First-principles data

TiS₂ [I4₁/amd, #141] | MACE-MPA-0 (machine-learned potential) | V/N 20.0 A^3/atom; vs measured: TiS2 (C2/m): volume = 39.12 Å³/atom (diffraction)
GaN | SevenNet-0 (machine-learned potential) | V/N 11.7 A^3/atom; vs measured: volume = 11.52 Å³/atom (diffraction)